aluminium vanadate [P-42_1m]
functional: HSE06
theoretical band-gap energy: 1.99 eV

PdPtCo2O4 [P2/m], +1.5% biaxial strain in the (010) plane
functional: PBE
theoretical band-gap energy: 0.00 eV

CdZn3O4 [Cm], +1.2% biaxial strain parallel to (001)
functional: PBE0@PBE
theoretical band-gap energy: 2.67 eV
experiment: CdZn3O4 (alloy, P63mc): band gap 2.46 eV (film, near-band-edge luminescence)

CaF2 [Fm-3m]
functional: GW (G0W0 from PBE)
theoretical band-gap energy: 10.45 eV
experiment: optical gap 11.11 eV (single crystal, synchrotron normal-incidence reflectance)